First-principles data

Within optB88-vdW, hafnia [P42/nmc] is found to have a calculated smallest direct gap of 4.914 eV. Experimentally, HfO2 (monoclinic, P21/c) has a smallest direct gap of 5.61 eV (powder, 300 K, diffuse reflectance).